Computed values

With rSCAN, we obtain for TaWCrC (tantalum tungsten chromium carbide) [#187] a density of electronic states g(E) within roughly 0.4 eV on either side of the Fermi level of 0.679 states/eV per atom.
With r²SCAN, we obtain for Hf4ZrW3C8 (hafnium zirconium tungsten carbide) [#8] (+2.4% biaxial strain in the (001) plane) a density of electronic states g(E) within roughly 0.4 eV on either side of the Fermi level of 0.257 states/eV per atom.
With PBE+D3(BJ), we obtain for ordered NbS1.5Te0.5 [#164] (remark: doubtful) a density of electronic states g(E) within roughly 0.4 eV on either side of the Fermi level of 0.741 states/eV per atom.
With GGA-PBEsol, we obtain for rhombohedral Sb [R-3m] (remark: doubtful) a density of electronic states g(E) within roughly 0.4 eV on either side of the Fermi level of 0.183 states/eV per atom.
In the lab, LaMnSi (P4/nmm) shows an ordered moment of 3.27 μB (for Mn, at 1.4 K, by neutron diffraction, on a polycrystal). Calculations on LaMnSi (lanthanum manganese silicide) [#129] (spins alternating (110) planes) with LDA yield a density of electronic states g(E) within roughly 0.4 eV on either side of the Fermi level of 1.162 states/eV per atom and a highest spin magnetic moment among all atomic sites of 1.314 μ_B.
With GGA-PBEsol, we obtain for ordered W0.375Mo0.625N [#156] (+0.8% uniaxial strain along [0001]) a density of electronic states g(E) within roughly 0.4 eV on either side of the Fermi level of 0.380 states/eV per atom, a ΔE vs. the undeformed cell of 1.286 meV per atom and a uniaxial stress (tension positive) of 5.575 GPa.
With PBE+D3(BJ), we obtain for NbW3S8 [Pmm2] (+2.4% uniaxial strain along [001]) a density of electronic states g(E) within roughly 0.4 eV on either side of the Fermi level of 0.226 states/eV per atom, a ΔE vs. the undeformed cell of 6.679 meV per atom and a uniaxial stress (tension positive) of 5.075 GPa.
With LDA, we obtain for Hf2NbTiO8 (hafnium niobium titanium oxide) [#111] (-0.75% biaxial strain in the (001) plane) (remark: doubtful) a density of electronic states g(E) within roughly 0.4 eV on either side of the Fermi level of 0.372 states/eV per atom.
With GGA-PBEsol, we obtain for Mn5CdSe (manganese cadmium selenide) [#123] (-1.6% biaxial strain in the (001) plane) a density of electronic states g(E) within roughly 0.4 eV on either side of the Fermi level of 0.812 states/eV per atom, a highest spin magnetic moment among all atomic sites of 3.102 μ_B, a ΔE vs. the undeformed cell of 4.471 meV per atom and an avg. in-plane stress (+ = tension) of -3.042 GPa.
With r²SCAN, we obtain for ordered IrNi3Ge0.5Si3.5 [#6] (-1% biaxial strain in the (001) plane) a density of electronic states g(E) within roughly 0.4 eV on either side of the Fermi level of 0.254 states/eV per atom, a ΔE vs. the undeformed cell of 2.507 meV per atom and an avg. in-plane stress (+ = tension) of -3.227 GPa.
Calculations on TaW2MoS8 (tantalum tungsten molybdenum sulfide) [#25] (-2% uniaxial strain along [100]) with LDA yield a density of electronic states g(E) within roughly 0.4 eV on either side of the Fermi level of 0.274 states/eV per atom, a ΔE vs. the undeformed cell of 5.171 meV per atom and a uniaxial stress (tension positive) of -5.067 GPa.
With GGA-PBE, we obtain for the Fe-Co-Pt-Ni compound Fe2CoPtNi8 [#38] (-3.6% uniaxial strain along [001]) a density of electronic states g(E) within roughly 0.4 eV on either side of the Fermi level of 1.005 states/eV per atom, a spin polarisation in the vicinity of the Fermi level of -53.89 % and a highest spin magnetic moment among all atomic sites of 2.855 μ_B.
Calculations on NbVO4 (niobium vanadium oxide) [#10] with GGA-PBE (remark: not the ground state) yield a density of electronic states g(E) within roughly 0.4 eV on either side of the Fermi level of 0.564 states/eV per atom and a highest spin magnetic moment among all atomic sites of 1.261 μ_B.
With TPSS, we obtain for the Ta-Mn compound TaMn2 [#194] (remark: doubtful: the average over energy may be far from the value at the Fermi level itself, and can even change the other way) a density of electronic states g(E) within roughly 0.4 eV on either side of the Fermi level of 1.401 states/eV per atom.
With revPBE, we obtain for HfMoZr2S8 (hafnium molybdenum zirconium sulfide) [#12] a density of electronic states g(E) within roughly 0.4 eV on either side of the Fermi level of 0.364 states/eV per atom, a spin polarisation in the vicinity of the Fermi level of 33.02 % and a highest spin magnetic moment among all atomic sites of 0.959 μ_B.
As measured, TiFe6Ge6 (P6/mmm) has an ordered moment of 1.68 μB (for Fe, 2 K, powder neutron diffraction). Calculations on TiFe6Ge6 (titanium iron germanide) [#191] with GGA-PBE yield a density of electronic states g(E) within roughly 0.4 eV on either side of the Fermi level of 0.880 states/eV per atom, a spin polarisation in the vicinity of the Fermi level of -16.76 % and a highest spin magnetic moment among all atomic sites of 1.852 μ_B.
With vdW-DF-cx, we obtain for TaNbO4 [P21/c] (on the lattice of TaIrO4) a density of electronic states g(E) within roughly 0.4 eV on either side of the Fermi level of 0.737 states/eV per atom.
With GGA-PBE, we obtain for the Ni-Ag-Cu-Sn compound Ni3AgCu2Sn2 [#65] (+0.8% biaxial strain in the (100) plane) a density of electronic states g(E) within roughly 0.4 eV on either side of the Fermi level of 0.518 states/eV per atom, a ΔE vs. the undeformed cell of 0.771 meV per atom and an avg. in-plane stress (+ = tension) of 1.096 GPa.
With r²SCAN+rVV10, we obtain for Y2CoAl8 [P4/mmm] (on the lattice of Y2CoGa8) a density of electronic states g(E) within roughly 0.4 eV on either side of the Fermi level of 0.295 states/eV per atom.
With rSCAN, we obtain for Cu3 P1 S4 [#7] a density of electronic states g(E) within roughly 0.4 eV on either side of the Fermi level of 0.459 states/eV per atom.
Calculations on HfCd2 [P63/mmc] (-2% biaxial strain in the (0001) plane) with GGA-PBE yield a density of electronic states g(E) within roughly 0.4 eV on either side of the Fermi level of 0.949 states/eV per atom, a ΔE vs. the undeformed cell of 9.326 meV per atom and an avg. in-plane stress (+ = tension) of -3.810 GPa.
Calculations on the Pd-Ni compound PdNi2 [#139] (spins alternating (110) planes) with GGA-PBE (remark: doubtful) yield a density of electronic states g(E) within roughly 0.4 eV on either side of the Fermi level of 1.935 states/eV per atom.
With GGA-PBE, we obtain for W2Mo5N7 (tungsten molybdenum nitride) [#187] (-2.25% biaxial strain in the (0001) plane, other dimensions held) a density of electronic states g(E) within roughly 0.4 eV on either side of the Fermi level of 0.528 states/eV per atom, a ΔE vs. the undeformed cell of 27.36 meV per atom and an avg. in-plane stress (+ = tension) of -19.73 GPa.
Calculations on the Ta-Co-Al compound TaCo4Al [#164] (spins ferromagnetic) with r²SCAN yield a density of electronic states g(E) within roughly 0.4 eV on either side of the Fermi level of 0.982 states/eV per atom, a spin polarisation in the vicinity of the Fermi level of -37.62 % and a highest spin magnetic moment among all atomic sites of 1.875 μ_B.
With rev-vdW-DF2, we obtain for Pt1 S1 Se1 [#156] (P3m1 order with 60% unlike pairs) (remark: doubtful: it relaxed to a cell whose proportions differ from the given one's by over 8%) a density of electronic states g(E) within roughly 0.4 eV on either side of the Fermi level of 0.171 states/eV per atom.
Calculations on Ru2Ir2Cu3Al7 [P4mm] with LDA yield a density of electronic states g(E) within roughly 0.4 eV on either side of the Fermi level of 0.283 states/eV per atom.
With GGA-PBE, we obtain for HfSn3Se8 (hafnium tin selenide) [#115] a density of electronic states g(E) within roughly 0.4 eV on either side of the Fermi level of 0.251 states/eV per atom.
With RPBE, we obtain for ordered Ta0.25Nb0.75S2 [#10] a density of electronic states g(E) within roughly 0.4 eV on either side of the Fermi level of 0.555 states/eV per atom.
Calculations on TaMo5N6 (tantalum molybdenum nitride) [#187] with GGA-PBE yield a density of electronic states g(E) within roughly 0.4 eV on either side of the Fermi level of 0.518 states/eV per atom.
With GGA-PBE, we obtain for the Tl-Cd compound TlCd [#123] a density of electronic states g(E) within roughly 0.4 eV on either side of the Fermi level of 0.420 states/eV per atom.
Calculations on NbZr3O8 (niobium zirconium oxide) [#139] (at 4.5 GPa) with GGA-PBEsol yield a density of electronic states g(E) within roughly 0.4 eV on either side of the Fermi level of 0.329 states/eV per atom.
With GGA-PBE, we obtain for Br1 P1 Ru2 S2 [#4] (+2.25% biaxial strain in the (001) plane, other dimensions held) (remark: doubtful: the average over energy may be far from the value at the Fermi level itself, and can even change the other way) a density of electronic states g(E) within roughly 0.4 eV on either side of the Fermi level of 0.235 states/eV per atom.